DFT results

formula; symmetry; case; expt.; theory; remark; result
CaCu2O2; I41/amd, No. 141; -1% biaxial strain in the (001) plane; -; DFT (PBE); -; strain energy 1.410 meV atom⁻¹
InSe; -; sheet; -; HSE06 hybrid DFT; -; conduction band minimum below the vacuum level 3.93 eV
Pb4SnSe5; I4/mmm; +1.6% biaxial strain in the (001) plane, other dimensions held; -; DFT (PBEsol); -; "strain energy 6.140 meV atom⁻¹; mean biaxial stress (tension positive) 2.128 GPa"
Ni3S2; R32, No. 155; -; formation enthalpy -216 kJ/mol (298.15 K, high-temperature oxide-melt solution calorimetry); TPSS; -; E_form -0.29 eV/atom
Au2C3I; R-3m, No. 166; -; -; SevenNet-l3i5 (machine-learned potential); -; bulk elastic modulus 119 GPa
rutile GeO2; P42/mnm, No. 136; +0.75% biaxial strain in the (110) plane; -; rigid-ion Morse (force field); -; "strain energy 2.043 meV atom⁻¹; mean biaxial stress (tension positive) 4.595 GPa"
PtAs2; C2/c, No. 15; on the lattice of NiAs2; unstrained PtAs2 (Pa-3): band gap 0.5 eV (polycrystal, thermal gap, approximate, sintered sample, resistivity vs temperature); HSE06 hybrid DFT; -; calculated band-gap energy 1.04 eV
PdNi6In5; Imm2; -; -; SevenNet-l3i5 (machine-learned potential); -; wavenumber of the lowest-lying optical phonon at the Brillouin zone centre (negative if imaginary) 41.45 cm⁻¹
Ag5AuIn2; C222, No. 21; +1.6% uniaxial strain along [010], other dimensions held; -; PET-OMat-S (machine-learned potential); -; "strain energy 1.550 meV atom⁻¹; uniaxial stress (tension positive) 1.573 GPa"
ordered In0.4Ga0.6As; Imm2, No. 44; -0.8% biaxial strain in the (001) plane; -; DFT (PBE); -; "strain energy 1.010 meV atom⁻¹; mean biaxial stress (tension positive) -0.725 GPa"
ordered AlAs0.5Sb0.5; R3m, No. 160; +1% biaxial strain in the (0001) plane; -; HSE06@PBE; -; calculated Eg^dir 1.010 eV
ordered PbS0.5Se0.5; R-3m, No. 166; +1.5% biaxial strain in the (0001) plane, other dimensions held; -; PET-MAD-S 1.6 (machine-learned potential); -; "strain energy 4.324 meV atom⁻¹; mean biaxial stress (tension positive) 1.598 GPa"
HfS3; -; freestanding sheet, +2.4% biaxial strain in its plane; -; PW91; -; ionization potential 6.05 eV
Ti4MoC5; R-3m, No. 166; +1.5% uniaxial strain along [0001]; -; DFT (PBE); -; average transverse strain -0.325 %
half-Heusler MgAuSn; -; at 3 GPa; -; PBE+D3(BJ); -; calculated band-gap energy 0.00 eV
ordered PdNiGe0.5Si1.5; Pm, No. 6; -0.5% biaxial strain in the (001) plane; -; DFT (PBEsol); -; N(E) within ~0.2 eV of EF 0.346 states/eV per atom
ordered In0.625Al0.375P0.875As0.125; Cm, No. 8; -; -; PBE0@PBE; -; calculated Eg^dir 2.637 eV
HfWTi2O8; Imm2, No. 44; -; -; r2SCAN meta-GGA; -; mean atomic volume 11.2 Å3/atom
RuCo2Si6; Immm, No. 71; -; -; PET-OMat-S (machine-learned potential); -; E_form -0.37 eV/atom
Ti4CoIr3Sb4; P-43m, No. 215; -; -; GW (G₀W₀@PBEsol); -; calculated band-gap energy 1.28 eV
ordered InSe0.75S0.25; -; freestanding sheet; -; DFT (PBE); doubtful; conduction band minimum below the vacuum level 4.48 eV
BaWO4; I41/amd; -; -; r2SCAN meta-GGA; doubtful; E − E(Cmcm) -50.34 meV atom⁻¹
Lu; P63/mmc, No. 194; -; -; DFT (PBE); -; "N(E) within ~0.2 eV of EF 1.711 states/eV per atom; avg. Fermi velocity vF 3.031 10⁵ m/s"
La2YScO6; P3m1, No. 156; -; -; DFT (PBEsol); -; mean atomic volume 14.1 Å3/atom
ordered ZnSe0.8Te0.2; I-4m2, No. 119; -1% biaxial strain in the (100) plane; -; Stillinger-Weber (force field); -; "strain energy 1.929 meV atom⁻¹; mean biaxial stress (tension positive) -1.314 GPa"
SrCaO2; R-3m; +2.4% uniaxial strain along [0001]; -; HSE06+D4; -; calculated Eg^dir 5.194 eV
Ir2ZnSi2; P-3m1; -; -; PET-MAD-S 1.6 (machine-learned potential); -; E_form -0.53 eV/atom
KMgYN2; P-4m2, No. 115; at 2 GPa; -; DFT (PBEsol); -; mean atomic volume 20.2 Å3/atom
TiTaW2; P-3m1, No. 164; +2% uniaxial strain along [11-20]; -; DFT (PBEsol); -; mean atomic volume 16.2 Å3/atom
Nb2TiVO8; Cm, No. 8; +1.5% uniaxial strain along [010]; -; MACE-MPA-0 (machine-learned potential); -; mean atomic volume 13.5 Å3/atom
ordered Zn0.5Hg0.5S0.5Se0.5; R3m, No. 160; on the lattice of CdHgSSe; -; MACE-MPA-0 (machine-learned potential); -; wavenumber of the lowest-lying optical phonon at the Brillouin zone centre (negative if imaginary) 37.14 cm⁻¹
AuAg3; Pmmn, No. 59; +1.2% uniaxial strain along [010]; -; DFT (PBEsol); -; "a-axis length 2.839 Å; lattice constant b 9.545 Å; c-axis length 4.957 Å; ρ_calc 12.87 g/cm3; average nearest-neighbor distance 2.839 Å; d_min(Ag–first shell) 2.839 Å"